DFT results

[PET-OMat-S (machine-learned potential)] tetragonal CaO6Pb2Ti (P4mm, no. 99): mean atomic volume = 15 Å³ per atom
[DFT-PBEsol] SrCaZr2O6 (I-42m) (remark: doubtful: two programs disagree under PBEsol): heat of formation = -3.4 eV per atom
[BEEF-vdW] monoclinic FeMn5Ni6 (C2/m, no. 12) (remark: doubtful): density of states within about 0.4 eV of the Fermi energy = 1.287 states/eV per atom, spin polarisation of the electronic states near the Fermi level = 0.74 %, maximum atom-resolved spin moment = 2.572 μB
[SevenNet-l3i5 (machine-learned potential)] rhombohedral F6GaRu (R-3, no. 148) (remark: without LO-TO splitting): highest phonon wavenumber at q = 0 (without LO–TO splitting) = 542 1/cm
[PBEsol+DMFT] β-BiFeO3 (Pnma, no. 62), pressure: 6 GPa (remark: not the ground state): largest screened d-shell local moment in the paramagnetic phase = 4.678 μB, largest instantaneous d-electron local moment = 4.707 μB
[DFT-PBEsol] monoclinic ordered Sn2.5Si0.5C2 (Cm, no. 8): mean atomic volume = 17 Å³ per atom
[DFT-PBEsol] orthorhombic BCTi4 (Imma, no. 74), pressure: 8 GPa: density of states within about 0.4 eV of the Fermi energy = 0.680 states/eV per atom
[DFT (r2SCAN)] V2CSb (P63/mmc), +4.5% biaxial strain in the (0001) plane: density of states within about 0.2 eV of the Fermi energy = 0.884 states/eV per atom, E_strained − E_unstrained = 51.53 meV atom⁻¹, average of the two in-plane principal stresses (tension taken as positive) = 12.64 GPa
[DFT-PBEsol] monoclinic C13H11Br2N2Sb (Cm, no. 8): mean atomic volume = 13 Å³ per atom; vs observed: volume = 12.23 Å³/atom (120 K, diffraction)
[DFT-PBEsol] orthorhombic AsS4Sc5 (Immm, no. 71): lowest zone-centre optic mode frequency (negative when imaginary) = 95.71 1/cm
[DFT-PBEsol] orthorhombic Al4As4Ga3N3 (Imm2, no. 44): density of states within about 0.4 eV of the Fermi energy = 0.138 states/eV per atom
[DFT (r2SCAN)] cubic perovskite KO3Ta, (110)-plane biaxial strain: -2% (remark: doubtful): directionally averaged hole effective mass (harmonic mean) = 1.446 mₑ
[SevenNet-0 (machine-learned potential)] K2CN2 (I4/mmm): heat of formation = -0.5 eV per atom
[DFT (LDA)] tetragonal BrCl3Cs2Ge (I4mm, no. 107): heat of formation = -1.9 eV per atom
[PET-OMat-S (machine-learned potential)] rhombohedral Bi2GeSe4 (R-3m, no. 166), (0001)-plane biaxial strain: +0.8%: E_strained − E_unstrained = 0.616 meV atom⁻¹, average of the two in-plane principal stresses (tension taken as positive) = 0.452 GPa
[DFT-PBEsol] ScSeTe (P-1): heat of formation = -1.1 eV per atom
[mBEEF] tetragonal Al12AuPtSr2 (I4/mmm, no. 139): mean atomic volume = 20 Å³ per atom
[HSE06+D3] orthorhombic CO (Pnma, no. 62) (remark: doubtful): directionally averaged hole effective mass (harmonic mean) = 5.231 mₑ
[DFT (r2SCAN)] orthorhombic AgRe2 (Fmmm, no. 69): heat of formation = 0.5 eV per atom
[r2SCANh] Cu2HgGeTe4 (Fmm2): calculated band-gap energy = 0.3 eV
[DFT (r2SCAN)] triclinic C6H6Cl6FeO9Ru2 (P-1, no. 2), pressure: 1.5 GPa: maximum atom-resolved spin moment = 3.489 μB
[M08-HX] trigonal BaBr6LaNa (P3, no. 143), (0001)-plane biaxial strain: +1%: calculated lowest direct band-gap energy E_dir = 7.118 eV
[r2SCAN+D3(BJ)] trigonal SSe3Sn3Te2 (P3m1, no. 156), P3m1-type order, 12% pairs of dissimilar atoms: mean atomic volume = 28 Å³ per atom
[GLLB-SC] monoclinic SSeSi (P21/c, no. 14) (remark: doubtful): directionally averaged hole effective mass (harmonic mean) = 1.758 mₑ